[an optimally tuned hybrid (PBE-based, with a spin-orbit correction)] orthorhombic RbCdBr₃ (#62): calculated Eg,dir − Eg,fund (OT hybrid functional) = 0.07 eV
[r2SCAN+rVV10] orthorhombic KLiSc₂Se₄ (#63): calculated lowest direct bandgap = 1.66 eV
[r2SCAN meta-GGA] monoclinic Cr₂VS₄ (#12): crystal density = 4.01 g cm⁻³, formation energy ΔEcp relative to the most competing phases = -34 meV/atom, cohesive energy Ec = 4.51 eV per atom
[HSE06 hybrid DFT] cubic TaRhSn (#216): calculated E_gap = 1.63 eV
[DFT (PBEsol)] hexagonal ThPaPt₂P₂ (#187): electrical resistivity of a square nanowire 8 nm wide at 300 K = 147.5 μΩ-cm
[HSE06 hybrid DFT] Li2WO4 (P21/c): cell volume per atom = 13.8 Å^3/atom; vs measured: Li2WO4 (C2/c): volume = 10.36 Å³/atom (diffraction)
[DFT (PBE)] tetragonal Fe₂TcSi (#139): highest magnetic moment on any atom = 1.32 Bohr magnetons, saturation magnetization = 0.69 T, magnitude of the spin polarisation of the Fermi-level density of states = 52 %
[r2SCAN+rVV10] orthorhombic Rb₂BeF₄ (#62): formation energy from the elements = -3.35 eV per atom
[r2SCAN+U] trigonal Rb₃V₅O₁₄ (#157): crystal density = 3.50 g cm⁻³, formation energy ΔEcp relative to the most competing phases = -15 meV/atom
[r2SCAN meta-GGA] KN3 (R-3m): cell volume per atom = 16.6 Å^3/atom; vs measured: KN3 (I4/mcm): volume = 16.62 Å³/atom (diffraction)
[r2SCAN+rVV10] orthorhombic Al₂O₂BrCl (#25): modulus of elasticity in tension = 90 GPa
[HSE06 hybrid DFT] monoclinic Cu₂TeS₃ (#9): calculated lowest direct bandgap = 1.90 eV
[r2SCAN+U] BaFeO3 (R-3m): cell volume per atom = 13.4 Å^3/atom; vs measured: BaFeO3 (R3m): volume = 13.08 Å³/atom (293 K, diffraction)
[r2SCAN+D4] Cu3Si2Te2O13 (P-1): crystal density = 3.86 g cm⁻³
[r2SCAN meta-GGA] orthorhombic Cs₂Ni₃S₄ (#69): formation energy from the elements = -0.90 eV per atom
[HSE06 hybrid DFT] cubic RbZnSb (#198): calculated E_gap = 1.35 eV
[r2SCAN meta-GGA] rhombohedral W₄ReAlC₆ (#166), nonmagnetic calculation: B0 = 367 GPa
[r2SCAN meta-GGA] Cs2CaI2Cl2 (I4/mmm): crystal density = 3.63 g cm⁻³, formation energy ΔEcp relative to the most competing phases = -23 meV/atom, cohesive energy Ec = 3.45 eV per atom
[DFT (PBE)] monoclinic MoCl₃ (#12): highest magnetic moment on any atom = 1.20 Bohr magnetons, saturation magnetization = 0.00 T, lowest energy among non-FM spin configurations, referenced to FM = -100 meV per magnetic atom
[r2SCAN+rVV10 with independent particles and HSE06's gap, at long wavelengths] orthorhombic TiSnSe₃ (#62), gap: HSE06, wavelength: 589, thickness: 500: static refractive index in the independent-particle approximation = 3.81, independent-particle birefringence Δn in the long-wavelength limit = 0.417
[r2SCAN meta-GGA] tetragonal HfFe₂Ge₂ (#139): shear elastic modulus = 59 GPa, modulus of elasticity in tension = 156 GPa
[r2SCAN meta-GGA] orthorhombic Li₅Sn (#63): B0 = 26 GPa
[HSE06 with spin-orbit coupling] monoclinic Rb₂Ac₂SeS₃ (#6): difference between the direct and fundamental band gaps (HSE06+SOC) = 0.03 eV, spin–orbit lowering of the HSE06 gap Eg = 0.11 eV
[r2SCAN meta-GGA] Ag3F8 (P-1): crystal density = 5.10 g cm⁻³, cohesive energy Ec = 2.63 eV per atom